Simulation summary

Formula; Space group; Case; Functional; Remark; Result; experiment
Ca3AsCl3; Pm-3m; -; DFT (PBEsol); -; bulk elastic modulus 41 GPa; -
Al2LaLuO6; No. 225; -; DFT (PBEsol); -; "elastic stiffness coefficient c44 154.8 GPa; ν (Hill average) 0.226; longitudinal wave speed cL in a polycrystal 7.353 km/s; transverse sound velocity vt of the polycrystalline aggregate 4.377 km/s; Debye temperature (elastic) 663.6 K"; -
Cu2Si4TaY; No. 99; -; DFT (PBEsol); -; average volume per atom 15.4 Å^3/atom; -
MgW; No. 65; (001) plane strained biaxially by -0.75%; PET-OMAD-S (machine-learned potential); -; average volume per atom 16.4 Å^3/atom; unstrained MgW (P2/c): volume = 32.58 Å³/atom (diffraction)
trigonal GeSb4Te7; -; (0001) plane strained biaxially by -2.4%; DFT-LDA; without LO-TO splitting; highest-frequency Γ mode without LO–TO splitting 180 cm-1; -
PtS4Sn; No. 156; -; PET-OMat-S+D3(BJ) (machine-learned potential); -; "arithmetic mean of the Voigt and Reuss shear moduli 27.27 GPa; isotropic Young's modulus in the Voigt–Reuss–Hill (VRH) scheme 68.22 GPa; elastic stiffness coefficient c11 156.8 GPa; elastic stiffness coefficient c12 47.81 GPa; elastic stiffness coefficient c13 17.36 GPa; elastic stiffness coefficient c33 37.78 GPa"; -
TaWCrAsP2; Cm; -; DFT (PBE); -; computed energy gap 0.00 eV; -
HfNbO8Zr2; No. 25; (001) plane strained biaxially by +2%; DFT (PBE); doubtful; electronic density of states near the Fermi level (within about 0.4 eV) 0.251 states/eV per atom; -
InLiO2; No. 166; -; MS2; doubtful: it includes the strain energy of another functional's geometry; formation enthalpy -1.76 eV/atom; -
GeSiW; No. 107; ε_[110] = -2.4%, uniaxial; DFT (PBE); -; average transverse strain 0.379 %; -
Au3Cu3In2; No. 38; -; DFT-LDA; -; formation enthalpy -0.05 eV/atom; -
InO3Sc; No. 10; -; DFT (PBE); -; mean bond length between the In site and its 7 nearest neighbours 2.318 Å; -
Mg4O7Zn3; No. 166; uniaxial ε_[1-100] = +3%, ε⊥ = 0; DFT (r2SCAN); -; average electron effective mass 0.37 mₑ; -
Zr2Al3C4; P63/mmc; -; DFT-LDA; doubtful: it includes the strain energy of another functional's geometry; formation enthalpy -0.54 eV/atom; -
TiMoCN; P3m1; -1% uniaxial strain along [1-100]; DFT (PBE); -; average transverse strain 0.201 %; -
B20 CoSi; P213; +1% uniaxial strain along [001]; DFT (PBE); -; "mass density 6.623 g/cm3; mean nearest-neighbor separation 2.318 Å; d_min(Co–first shell) 2.318 Å; maximum first-shell bond length around cobalt 2.739 Å; average transverse strain -0.278 %"; unstrained CoSi (cubic, P213): density = 6.6 g/cm³